Simulation summary

orthorhombic germanium(II) sulfide (Pnma, No. 62), 2D sheet, 2-layer stack by DFT (r2SCAN) -> ionization energy 5.09 eV [measured: GeS (orthorhombic (GeS-type, Pnma)): ionisation energy 5.7 eV (photoemission)]
CdPb3Te4 (R-3m, No. 166) by MACE-MPA-0 (machine-learned potential) (remark: without LO-TO splitting) -> maximum zone-center phonon frequency (no LO-TO splitting) 129 cm-1
(11-20) SnGe5 surface (P3m1, No. 156), slab thickness 4.2 Å, H-passivated by DFT-PBE -> ionization energy 4.97 eV
(11-20) Tl3Cl2I surface (P-6m2, No. 187), t_film = 9.2 Å by PBE0@PBE -> ionization energy 6.25 eV